Simulation summary

| formula | space group | system | lab value | functional | magnetic moment [μ_B/atom] |
|---|---|---|---|---|---|
| ZrCo₄Sn | F4̄3m | - | - | DFT-PBEsol | 0.51 |
| quaternary Heusler MnCoNiSn | F4̄3m | +0.5% (001) biaxial strain | unstrained MnCoNiSn (F-43m): saturation moment per atom = 1.2 μB (5 K, magnetisation isotherm to 50 kOe) | DFT-PBEsol | 1.19 |
| CoRh | Amm2 | at the lattice parameters of FeCo | - | OFR2 | 0.64 |
| B19 TiAu | Pmma | +1.5% (001) biaxial strain | - | rVV10 | 0.46 |
| Fe₅Ga | Cmmm | -0.8% (001) biaxial strain | - | hybrid DFT (HSE06) | 2.37 |
| NbNi | P4/mmm | on the lattice of VNi | - | DFT (r2SCAN) | 0.00 |
| Mg₂Mn₂SeTe₃ | P4̄m2 | at the lattice parameters of Mg₂Zn₂SeTe₃ | - | AM05 | 1.25 |
| MnFe₂ZnN | P4/mmm | +2% (110) biaxial strain | - | vdW-DF-C09 | 1.39 |